Computed values

Within hybrid DFT (HSE06), delta′-NbN [P63/mmc] (+1% biaxial strain in the (11-20) plane) is found to have a minimum optical phonon frequency ω_min at the Γ point (imaginary modes negative) of 174.3 cm-1.
hexagonal BaPdO₃ [P6₃22, No. 182] was studied in B3PW91, where its computed minimum vertical band gap equals 3.844 eV.
Within DFT-PBEsol, KRbH2F4 [I422] (remark: without LO-TO splitting) is found to have a maximum zone-center phonon frequency (no LO-TO splitting) of 1646 cm-1.
Within DFT (LDA), hexagonal VRuNi [P-6m2, No. 187] is found to have a DOS near E_F (about ±0.2 eV) of 0.982 states/eV per atom and an avg. Fermi velocity v_F of 2.908 10⁵ m/s.
tetragonal CdZnSSe [P-4m2, No. 115] (keeping the MgZnSSe lattice) was studied in WC, where its computed bandgap equals 1.02 eV. Experiment gives Cd0.5Zn0.5S0.5Se0.5 (wurtzite, P63mc) a band gap of 2.45 eV (film, 300 K, optical transmission).
Within hybrid DFT (HSE06), orthorhombic ordered Ge₀.₅Si₀.₅O₂ [C222₁, No. 20] is found to have a computed minimum vertical band gap of 6.447 eV.
monoclinic MoSnS₂Se₂ [Pm, No. 6] was studied in rVV10, where its volume equals 23.7 Å³ per atom.
hexagonal HfNi₆Sn [P-6m2, No. 187] was studied in AM05, where its volume equals 12.4 Å³ per atom.